Computed values

When Ge2N2O [#36] (uniaxially strained by +1.5% along [100]) is calculated with PET-MAD-S 1.6 (machine-learned potential), the volume is 13.9 Å³ per atom. Experimentally, unstrained Ge2N2O (Cmc21) has a volume of 13.68 Å³/atom (diffraction).
We ran r2SCAN on Zn2Cd3S4Se [#44] and found that its lattice constant a is 3.765 Å, its lattice constant b is 5.407 Å, its lattice constant c is 18.99 Å, its density is 5.801 g/cm³ and its mean distance to the nearest neighbour is 2.613 Å.
When PdAs2O6 (palladium metaarsenate) [#162] ((10-10) biaxial strain, ε∥ = +1%, ε⊥ = 0) is calculated with PBEsol, the density of states within about 0.2 eV of the Fermi level is 0.447 states/eV per atom, the energy relative to the unstrained cell is 2.104 meV/atom and the mean in-plane stress, positive in tension is 3.347 GPa.
We ran LDA on Ge2S3Te [#156] and found that its density of states within about 0.2 eV of the Fermi level is 0.365 states/eV per atom.